{"compound": "SrNiPtGe", "space_group": "P2/c", "system": "2 + 2 superlattice", "method": "r2SCAN", "V/N [Å^3/atom]": 20.8}
{"compound": "NbSeS", "space_group": "R3m, rhombohedral", "system": "superlattice with a 1 + 1 repeat", "method": "LDA", "V/N [Å^3/atom]": 19.2}
{"compound": "Mg₂Sn₂SbPAs₂", "space_group": "P1, triclinic", "system": "superlattice with a 1 + 1 repeat", "method": "PBEsol", "V/N [Å^3/atom]": 28.3}
{"compound": "Co₄CuAg", "space_group": "P4/mmm, tetragonal", "system": "superlattice with a 1 + 1 repeat", "method": "EAM (force field)", "V/N [Å^3/atom]": 12.4}
{"compound": "Pb₂CdS₃", "space_group": "Immm, orthorhombic", "method": "PBEsol", "V/N [Å^3/atom]": 23.7}
{"compound": "NbMoW₆", "space_group": "Pmmm, orthorhombic", "system": "superlattice with a 1 + 1 repeat", "method": "HSE06", "V/N [Å^3/atom]": 16.0}
{"compound": "V₂MnAl", "space_group": "P4₂/mmc, tetragonal", "method": "r2SCAN", "V/N [Å^3/atom]": 12.6}
{"compound": "L12 Ni₃Sn", "method": "PET-OMat-S (machine-learned potential)", "V/N [Å^3/atom]": 12.9, "experiment": "volume = 13.03 Å³/atom (diffraction)"}
{"compound": "Nb2Pd3Pt3", "space_group": "Pmmm", "system": "1 + 1 superlattice", "method": "HSE06", "V/N [Å^3/atom]": 15.3}
{"compound": "CoRuNiAl", "space_group": "P4/nmm, tetragonal", "system": "superlattice with a 1 + 1 repeat", "method": "PBEsol", "V/N [Å^3/atom]": 11.8}
{"compound": "BSi₂As", "space_group": "I-42d, tetragonal", "method": "r2SCAN", "V/N [Å^3/atom]": 16.2}
{"compound": "NiIrGe₂", "space_group": "Pmc2₁, orthorhombic", "system": "superlattice with a 1 + 1 repeat", "method": "r2SCAN", "V/N [Å^3/atom]": 14.5}
{"compound": "Ir₂SnGe", "space_group": "Pmma, orthorhombic", "system": "superlattice with a 1 + 1 repeat", "method": "PET-MAD-S 1.6 (machine-learned potential)", "V/N [Å^3/atom]": 17.9}
{"compound": "TaSeS", "space_group": "R3m", "system": "2 + 2 superlattice", "method": "rev-vdW-DF2", "V/N [Å^3/atom]": 20.6}
{"compound": "ZrSe₂", "space_group": "R-3m, rhombohedral", "method": "LDA", "V/N [Å^3/atom]": 24.2}
{"compound": "ZrHfCrSe", "space_group": "Amm2, orthorhombic", "system": "superlattice with a 1 + 1 repeat", "method": "HSE06", "remark": "doubtful: a missing or small moment may come from starting with too little spin, or none", "V/N [Å^3/atom]": 17.6}
{"compound": "TaNbFe₄Pt₂", "space_group": "P4/mmm, tetragonal", "system": "superlattice with a 1 + 1 repeat", "method": "PET-OMat-S (machine-learned potential)", "V/N [Å^3/atom]": 13.9}
{"compound": "CoAlSi", "space_group": "P4/nmm, tetragonal", "method": "PET-OMat-S (machine-learned potential)", "V/N [Å^3/atom]": 13.4}
{"compound": "TaNbCr₃Co", "space_group": "P2/m, monoclinic", "system": "superlattice with a 1 + 1 repeat", "method": "PBEsol", "V/N [Å^3/atom]": 13.1}
{"compound": "Pd₂NiPtSi₂", "space_group": "P2₁/m, monoclinic", "system": "superlattice with a 2 + 2 repeat", "method": "r2SCAN", "V/N [Å^3/atom]": 13.8}
{"compound": "W4B3C3", "space_group": "C2/m", "system": "2 + 2 superlattice", "method": "PBEsol", "V/N [Å^3/atom]": 9.8}
{"compound": "Mg₄Ta₂Pd₃Pt₃", "space_group": "P4/mmm, tetragonal", "system": "superlattice with a 1 + 1 repeat", "method": "r2SCAN", "V/N [Å^3/atom]": 15.7}
{"compound": "LiCuAl2S4", "space_group": "I-4", "method": "PBEsol", "V/N [Å^3/atom]": 18.8}
{"compound": "Pd₄Ag₂AlGa", "space_group": "Pmmm, orthorhombic", "system": "superlattice with a 1 + 1 repeat", "method": "r2SCAN+D3(BJ)-ATM", "V/N [Å^3/atom]": 15.0}
{"compound": "BeCd2SSe2", "space_group": "Imm2", "method": "PET-OMat-S (machine-learned potential)", "V/N [Å^3/atom]": 24.0}
{"compound": "Sr₃CaCuAgSb₂", "space_group": "Pmm2, orthorhombic", "system": "superlattice with a 1 + 1 repeat", "method": "PBEsol", "V/N [Å^3/atom]": 28.4}
{"compound": "Fe₃Co₂Ir₂Cu", "space_group": "P4/mmm, tetragonal", "system": "superlattice with a 2 + 2 repeat", "method": "MACE-MPA-0 (machine-learned potential)", "V/N [Å^3/atom]": 12.6}
{"compound": "NbAsP", "space_group": "Cm, monoclinic", "method": "PET-OMAD-S (machine-learned potential)", "V/N [Å^3/atom]": 16.7}
{"compound": "A15 Ta₃Sb", "method": "r2SCAN", "V/N [Å^3/atom]": 18.3, "experiment": "volume = 18.24 Å³/atom (diffraction)"}
{"compound": "MoWPt₄Pd₄", "space_group": "P2/m, monoclinic", "system": "superlattice with a 1 + 1 repeat", "method": "r2SCAN", "V/N [Å^3/atom]": 15.1}
{"compound": "Ba₂SrMgSe₂S₂", "space_group": "Pm, monoclinic", "system": "superlattice with a 3 + 3 repeat", "method": "PBEsol", "V/N [Å^3/atom]": 28.4}
{"compound": "Co₄Si", "space_group": "I4/m, tetragonal", "method": "PBEsol", "V/N [Å^3/atom]": 10.3}